First-principles data

AlB5As6 (space group #38) / GFN1-xTB (tight binding) / volume 17.4 Å³/atom
CoFe (space group R-3m), started as CuPt type / PBE / volume 11.3 Å³/atom [expt.: CoFe (Pm-3m): volume 11.66 Å³/atom (diffraction)]
CuAl3 (space group #166), (11-20) plane strained biaxially by +1.5% / PBEsol / volume 15.2 Å³/atom
ordered Ti0.25Hf0.75O2 (space group #12) / vdW-DF2 / volume 12.7 Å³/atom